DFT results

Calculations on monoclinic Al2Au2Se3Te (C2) with HSE06 hybrid DFT yield a calculated band gap of 1.9 eV. With HSE06 hybrid DFT, we obtain for tetragonal CaMoO4 (I41/amd) a calculated band gap of 5.3 eV. In experiments on CaMoO4 (I41/a), the band gap is 3.87 eV (powder, optical band gap).